Q: What does PBEsol give for NaLaSe₂ [R3̄m]?
A: The atomic volume is 27.7 Å3/atom.

Task: estimate the PBEsol result for SrAu₃Ag₂ [P6/mmm].
Answer: atomic volume 20.6 Å3/atom

Q: What does r2SCAN+D3(BJ)-ATM give for PdF4 [Fdd2] (+2.4% biaxial strain in the (001) plane)?
A: The atomic volume is 12.5 Å3/atom.
In the lab, unstrained PdF4 (Fdd2) shows a volume of 12.57 Å³/atom (diffraction).

Task: estimate the PBEsol result for ordered HfZr₀.₅Ti₀.₅N [Amm2].
Answer: atomic volume 14.5 Å3/atom